We ran PBEsol on ordered Na₂MgSe₀.₅S₁.₅ (Fmm2, orthorhombic) and found that its average volume per atom is 25.3 Å^3/atom.
We ran PBEsol on PdAu intermetallic (R3̄m, rhombohedral) (biaxially strained by +1.2% in the (101̄0) plane) and found that its average volume per atom is 15.9 Å^3/atom.
We ran PET-MAD-S 1.6 (machine-learned potential) on ordered Mg₀.₅Cd₀.₂₅Zn₀.₂₅Se (Pm, monoclinic) (uniaxially strained by -2% along [100]) and found that its E(ε) − E(0) is 2.155 meV atom⁻¹ and its longitudinal stress in uniaxial tension (+) or compression (−) is -1.307 GPa.
We ran PBE+rVV10L on cubic TiLaO₃ (under 4 GPa) and found that its average volume per atom is 12.0 Å^3/atom. In experiments on TiLaO3 (Pm-3m) at ambient pressure, the volume is 12.05 Å³/atom (diffraction).